When ScTiZnAl (space group I-4m2) is calculated with r²SCAN, the V/N is 17.3 Å³ per atom.
When Ni$_{12}$ZnSi$_{3}$ (space group P4/mmm) is calculated with r²SCAN, the V/N is 10.6 Å³ per atom.
We ran r²SCAN on Ca$_{2}$RhAu (space group P4/mmm) and found that its V/N is 21.5 Å³ per atom.
We ran r2SCAN+rVV10 on Fr$_{4}$PuO$_{5}$ (space group I4) and found that its V/N is 24.9 Å³ per atom.
We ran r²SCAN on Cu$_{6}$Zn$_{5}$ (space group Immm) and found that its V/N is 12.8 Å³ per atom.
When MgCoSiO$_{4}$ (space group Pnma) is calculated with r2SCAN+U, the V/N is 10.5 Å³ per atom.
When Cr$_{3}$Rh$_{4}$Ga (space group I4/mmm) is calculated with r²SCAN, the V/N is 13.6 Å³ per atom.
When KThCu$_{2}$P$_{2}$ (space group P$\bar{3}$m1) is calculated with r²SCAN, the V/N is 21.0 Å³ per atom.
When LaNiCu (space group Pmma) is calculated with r²SCAN, the V/N is 19.9 Å³ per atom.
When SrNiIrSn2 (space group P4/nmm) is calculated with r²SCAN, the V/N is 21.7 Å³ per atom.
We ran r2SCAN+rVV10 on Ta$_{4}$Pt$_{3}$S$_{16}$ (space group C2/m) and found that its V/N is 19.4 Å³ per atom.
When Mo3Ru2N (space group P4132) is calculated with r²SCAN, the V/N is 13.1 Å³ per atom.
We ran r²SCAN on Ho2UN4 (space group Pbam) and found that its V/N is 13.9 Å³ per atom.
When SrPtSn$_{4}$ (space group Cmcm) is calculated with r²SCAN, the V/N is 25.9 Å³ per atom.
We ran r²SCAN on Ti4Nb2Sn3C3 (space group C2/c) and found that its V/N is 15.2 Å³ per atom.
We ran r²SCAN on Eu(BH4)2 (space group Fdd2) and found that its V/N is 10.5 Å³ per atom.
When LiPb$_{2}$IrO$_{6}$ (space group R3) is calculated with r²SCAN, the V/N is 12.6 Å³ per atom.
When CaZn$_{2}$Ga$_{3}$ (space group Immm) is calculated with r²SCAN, the V/N is 18.7 Å³ per atom.
We ran r²SCAN on YAu$_{2}$ (space group I4/mmm) and found that its V/N is 20.9 Å³ per atom.
We ran r²SCAN on Ba$_{2}$SnO$_{2}$Se$_{2}$ (space group I4/mmm) and found that its V/N is 22.6 Å³ per atom.
When Ti2PS2 (space group R-3m) is calculated with r2SCAN+rVV10, the V/N is 17.7 Å³ per atom.
When Cs2AgCeBr6 (space group Fm-3m) is calculated with r2SCAN+U, the V/N is 37.7 Å³ per atom.
We ran r²SCAN on FePd$_{14}$Pt (space group Amm2) and found that its V/N is 14.9 Å³ per atom.
We ran r2SCAN+rVV10 on Ba$_{10}$As$_{4}$O$_{3}$ (space group I4/mmm) and found that its V/N is 30.5 Å³ per atom.
When Au$_{4}$Ge (space group Cmmm) is calculated with r²SCAN, the V/N is 18.6 Å³ per atom.
When LiTl2RhCl6 (space group P-3m1) is calculated with r2SCAN+rVV10, the V/N is 23.7 Å³ per atom.
When Mg$_{2}$Ag$_{12}$Ga$_{7}$ (space group P$\bar{3}$) is calculated with r²SCAN, the V/N is 17.1 Å³ per atom.
When W$_{2}$MoB (space group Cmcm) is calculated with r²SCAN, the V/N is 13.3 Å³ per atom.
When CaAg$_{2}$(CO$_{3}$)$_{2}$ (space group P$\bar{3}$) is calculated with r2SCAN+rVV10, the V/N is 12.9 Å³ per atom.
When Na$_{2}$Ni(SeO$_{4}$)$_{2}$ (space group P$\bar{1}$) is calculated with r2SCAN+U, the V/N is 13.5 Å³ per atom.
In experiments on C5H5AgN2O2 (P21/c), the volume is 10.01 Å³/atom (294 K, diffraction). When C5H5AgN2O2 (space group P21/c) is calculated with r2SCAN+rVV10, the V/N is 9.4 Å³ per atom.
We ran r²SCAN on NaSeF$_{5}$ (space group Pnma) and found that its V/N is 14.6 Å³ per atom.